- Ca$_2$Hf$_7$O$_{16}$ in R$\bar{3}$: evGW0 calculated E$_{gap}$ 6.76 eV
- Eu2Pd3Ag14 in R-3m: r2SCAN calculated E$_{gap}$ 0.00 eV
- Zn3SeS2 in I-4m2: HSE06 calculated E$_{gap}$ 2.94 eV
- GdSc$_{15}$O$_{24}$ in C2: r2SCAN calculated E$_{gap}$ 4.34 eV
- Lu$_2$MgPtO$_6$ in P2$_1$/c: r2SCAN calculated E$_{gap}$ 2.68 eV
- Ba$_2$C$_{20}$F$_3$ in Pmmm: r2SCAN calculated E$_{gap}$ 0.00 eV
- GeSi$_7$ in Pmma: HSE06 calculated E$_{gap}$ 1.02 eV
- cesium metaborate in Pnma: r2SCAN+rVV10 calculated E$_{gap}$ 4.20 eV
- GaClF$_2$ in P42$_1$2: HSE06+D3 calculated E$_{gap}$ 3.80 eV
- Ag$_{13}$In$_7$Ga$_7$IO$_{28}$ in P3: r2SCANh calculated E$_{gap}$ 1.50 eV
- copper metavanadate in P$\bar{1}$: HSE06 calculated E$_{gap}$ 3.50 eV
- Cu$_3$Al$_2$IrO$_6$ in C2/m: r2SCAN+U calculated E$_{gap}$ 1.77 eV
- CuCo$_7$As$_{16}$O$_{48}$ in C2/m: HSE06 calculated E$_{gap}$ 3.07 eV
- A15 Ti$_3$Ir: r2SCAN calculated E$_{gap}$ 0.00 eV [experiment: band gap = 0 eV (a metal, no gap)]
- Ba3O2(O2) in P63mc: HSE06 calculated E$_{gap}$ 3.49 eV
- zinc-blende iron monocarbide: HSE06 calculated E$_{gap}$ 0.84 eV
- Hf$_3$GaPbB$_3$ in P321: r2SCAN calculated E$_{gap}$ 0.00 eV
- Ca$_2$Y$_2$HfSi$_3$O$_{13}$ in P$\bar{1}$: HSE06 calculated E$_{gap}$ 6.69 eV
- Mg4CdO5 in P21/m: r2SCANh calculated E$_{gap}$ 3.02 eV
- Ca2DyTaO6 in R3: HSE06 (remark: 4f levels left out) calculated E$_{gap}$ 6.34 eV
- Ni6Pt in C2/m: r2SCAN calculated E$_{gap}$ 0.00 eV
- Ca$_2$GaSb(BO$_3$)$_4$ in P$\bar{1}$: HSE06 calculated E$_{gap}$ 5.36 eV
- thallous pyrophosphate in P$\bar{3}$m1: HSE06 calculated E$_{gap}$ 3.64 eV
- Na$_3$Sr$_2$TaO$_6$ in Fddd: HSE06 calculated E$_{gap}$ 5.44 eV
- WB2S4 in P-6: HSE06 calculated E$_{gap}$ 2.29 eV
- Ag$_{15}$Ge$_2$P$_{15}$N$_{32}$ in I$\bar{4}$: HSE06 calculated E$_{gap}$ 3.03 eV
- GdH$_9$C$_6$O$_9$ in P2$_1$: HSE06 calculated E$_{gap}$ 6.41 eV
- Cs$_2$Mg$_2$PtTiSb$_2$O$_{12}$ in P312: r2SCAN calculated E$_{gap}$ 2.39 eV
- Tl$_4$Sr$_8$PdNb$_{10}$WO$_{40}$ in Pm: r2SCANh calculated E$_{gap}$ 1.63 eV
- rock-salt scandium antimonide: HSE06 calculated E$_{gap}$ 0.00 eV
- Eu$_3$F$_7$ in P6$_3$/m: HSE06 calculated E$_{gap}$ 0.00 eV
- LiSrAlN$_2$ in P2$_1$/c: HSE06 calculated E$_{gap}$ 3.46 eV